PtNO2F6 [Cmmm, #65] by r2SCAN+D3(BJ) => mean atomic volume 12.4 Å3/atom
Zn4Mg4S7Se [P3m1, #156], biaxially strained by +3% in the (10-10) plane by DFT-HSE06 => mean atomic volume 22.4 Å3/atom
Al2YScN4 [Cmmm, #65], pressure: 6 GPa by DFT-r2SCAN => mean atomic volume 10.7 Å3/atom
C10H4Cl2N4Se4 [P21/c] by HSE06+D3 => mean atomic volume 15.3 Å3/atom
AgLuBaS2Te [Cmcm, #63] by DFT-PBEsol => mean atomic volume 26.7 Å3/atom
Sn4SiC3 [P-6m2] by r2SCAN+rVV10 => mean atomic volume 20.4 Å3/atom
C3H3BrN2O3 [P2_1/m, #11], biaxially strained by -0.5% in the (001) plane by r2SCAN+rVV10 => mean atomic volume 11.3 Å3/atom
Zr3Ti2Si3 [Cmcm], -1% biaxial strain in the (100) plane by DFT-PBEsol => mean atomic volume 17.4 Å3/atom
TaCs3S4 [I-42m, #121] by DFT-PBEsol => mean atomic volume 43.8 Å3/atom [experimental value: TaCs3S4 (Pnma): volume = 35.46 Å³/atom (153 K, diffraction)]
CoRu3WTi3 [P4mm, #99] by DFT-r2SCAN => mean atomic volume 14.2 Å3/atom
PdCaBN [P4/nmm, #129] by DFT-PBEsol => mean atomic volume 13.2 Å3/atom
FeF2 [I4/mmm] by DFT-HSE06 => mean atomic volume 10.9 Å3/atom [experimental value: FeF2 (P42/mnm): volume = 12.16 Å³/atom (diffraction)]